Computed values

K3AuGe4 (Pmmn), neutral Au vacancy defect (VAu), 32-atom supercell / r²SCAN / average outward displacement of the defect's nearest neighbors 0.009 angstrom / maximum host-atom displacement Δr_max 0.211 angstrom
YTaO4 (P2_1) / PBE / ΔE_f -3.18 eV/atom; vs lab value: YTaO4 (M' monoclinic, P2/c): formation enthalpy = -2067 kJ/mol (powder, 298 K, oxide melt solution calorimetry with literature oxide enthalpies)
Mg4AsBr5 (P-62m) / PBEsol / bulk modulus B_0 29 GPa
Sr2Pd3Pt (R-3m) / PET-OMat-S (machine-learned potential) / transverse sound velocity v_t of the polycrystalline aggregate 1.941 km/s / Debye temperature (elastic) 235.8 K